Simulation summary

Crystal & Symmetry & Case & Method & Remark & Result & measured \\
\hline
Nb$_2$TaSb$_3$ & Imm2, no. 44 & - & SG4 & - & calculated bandgap energy 0.00 eV & - \\
Ca2ZnSi & Amm2 & - & PBEsol & - & isotropic Poisson ratio (VRH) 0.231; aggregate compressional wave velocity V$_P$ 5.320 km/s; polycrystalline transverse sound velocity 3.148 km/s; θ$_D$ from the mean sound velocity 357.7 K & - \\
CaSrLi$_2$Sb$_2$ & P$\bar{3}$m1, no. 164 & - & GW (G₀W₀@PBEsol) & - & calculated bandgap energy 1.28 eV & - \\
NiIr$_2$Ba & R3m, no. 160 & - & MVS & - & DOS near E$_F$ (about ±0.2 eV) 0.933 states/eV per atom; average band velocity magnitude at E$_F$ 1.079 10⁵ m/s & - \\
BiSbOS2 & Ima2 & - & PBEsol & - & direction-averaged hole mass m$_h$ (harmonic mean) 0.488 m_e & - \\
ordered Cd$_{0.2}$Zn$_{0.8}$O & R3m, no. 160 & - & PBEsol & - & C44 23.75 GPa; isotropic Poisson ratio (VRH) 0.388; aggregate compressional wave velocity V$_P$ 5.402 km/s; polycrystalline transverse sound velocity 2.308 km/s; θ$_D$ from the mean sound velocity 334.4 K & - \\
NbHfSe$_2$Te$_2$ & P$\bar{3}$m1, no. 164 & - & r2SCAN+D3(BJ) & - & mean atomic volume 25.8 Å3/atom & - \\
NbCsF$_3$ & Pm$\bar{3}$m, no. 221 & - & SevenNet-l3i5 (machine-learned potential) & - & highest Gamma-point phonon wavenumber of the calculated cell 355.4 cm^-1 & - \\
MoScN$_3$ & Ama2, no. 40 & - & r²SCAN & without LO-TO splitting & highest Γ-point phonon frequency 921 cm^-1 & - \\
ZrTiPd2Si2 & P-4m2 & - & r2SCAN+D3(BJ) & - & mean atomic volume 17.4 Å3/atom & - \\
Hg$_3$MgSeTe$_3$ & Cm, no. 8 & - & PBEsol & - & compression modulus 41 GPa & - \\
Au$_5$Pt & Cmmm, no. 65 & - & HISS & - & DOS near E$_F$ (about ±0.2 eV) 0.243 states/eV per atom & - \\
Al$_2$InAs$_3$ & P3m1, no. 156 & - & LDA & - & E$_f$ -0.36 eV atom⁻¹ & - \\
Cu$_6$ZrSc & P4/mmm, no. 123 & - & PBEsol & without LO-TO splitting & highest Γ-point phonon frequency 237 cm^-1 & - \\
TaP & I4$_1$md, no. 109 & - & HSE06 & - & calculated bandgap energy 0.00 eV & band gap = 0 eV (metallic, no gap) \\
CoMnZrGe & F$\bar{4}$3m, no. 216 & biaxially strained by +1.5% in the (001) plane & HSE06 & - & calculated minimum direct band gap 1.472 eV; energy relative to the unstrained structure 7.385 meV per atom; avg. in-plane stress (+ = tension) 5.759 GPa & - \\
CaZnSn & P63/mmc & - & LDA (VWN) & - & DOS near E$_F$ (about ±0.2 eV) 0.227 states/eV per atom & - \\
ordered Sc$_{0.5}$In$_{0.5}$N & Pmn2$_1$, no. 31 & - & PET-OMAD-S (machine-learned potential) & - & lowest zone-centre optic mode frequency (negative when imaginary) 94.62 cm^-1; directionally averaged lattice thermal conductivity κ$_L$ at 300 K 34.54 W/m-K; orientation-averaged phonon thermal conductivity at 300 K for isotopically pure material 34.66 W/m-K & - \\
ordered Mo$_{0.4}$W$_{0.6}$N & P$\bar{6}$m2, no. 187 & - & PBEsol & without LO-TO splitting & highest Γ-point phonon frequency 503 cm^-1 & - \\
Sr2CdO2ClBr & I4mm & on the lattice of Sr2ZnO2ClBr & r²SCAN & - & calculated bandgap energy 1.19 eV & - \\
LaBa$_3$ & Fm$\bar{3}$m, no. 225 & - & r²SCAN & - & DOS near E$_F$ (about ±0.2 eV) 1.093 states/eV per atom; average band velocity magnitude at E$_F$ 3.474 10⁵ m/s & - \\
SnAl$_2$Se & I$\bar{4}$2d, no. 122 & +3% biaxial (110) strain at constant perpendicular cell length & HSE06 & - & calculated minimum direct band gap 1.255 eV & - \\
zinc-blende BeSe & F$\bar{4}$3m, no. 216 & biaxially strained by +1.5% in the (001) plane & LDA & - & energy relative to the unstrained structure 3.119 meV per atom; avg. in-plane stress (+ = tension) 2.099 GPa & - \\
BaKP & F$\bar{4}$3m, no. 216 & - & RPA@r2SCAN & - & E$_f$ -0.83 eV atom⁻¹ & - \\
Au3Sn6BiSb2 & C2/m & +1.5% uniaxial strain along [001] & r²SCAN & without LO-TO splitting & highest Γ-point phonon frequency 123 cm^-1 & - \\
TaTl$_2$RbO$_4$ & Cm, no. 8 & - & N12 & - & calculated minimum direct band gap 3.530 eV & - \\
In$_2$Ga$_3$AsBi$_4$ & R3m, no. 160 & - & PBEsol & - & compression modulus 42 GPa & - \\
ordered Ga$_{0.5}$Al$_{0.5}$P & P3m1, no. 156 & +3% strain along [11$\bar{2}$0], no Poisson relaxation & LDA & - & energy relative to the unstrained structure 8.617 meV per atom; applied uniaxial stress (σ > 0 for tension) 4.559 GPa & - \\
beta-AlCuO$_2$ & - & - & HSE06 & - & calculated bandgap energy 2.17 eV & - \\
Ta$_2$Sn$_2$O$_7$ & C2/m, no. 12 & - & r²SCAN & - & mean atomic volume 13.9 Å3/atom & Ta2Sn2O7 (Fd-3m): volume = 13.04 Å³/atom (diffraction) \\
Zn$_3$CaBa$_2$O$_3$S$_3$ & R3, no. 146 & - & PBEsol & - & E$_f$ -1.84 eV atom⁻¹ & - \\
LiCsGeF$_6$ & P312, no. 149 & - & PET-MAD-S 1.6 (machine-learned potential) & - & E$_f$ -2.99 eV atom⁻¹ & - \\